compound & symmetry & case & functional & result & measured \\
\hline
D019 MoIr3 & - & - & DFT (PBEsol) & a 5.479 Å; length of lattice vector c 4.371 Å & a = 5.487, c = 4.385 Å (polycrystal, X-ray powder diffraction) \\
NbO & Pm-3m & (110) surface, 6.9 Å film & DFT (r2SCAN) & mean nearest-neighbour (NN) spacing 1.991 Å; distance between the top and bottom atomic planes of the slab 5.607 Å; minimum interatomic distance 1.948 Å & - \\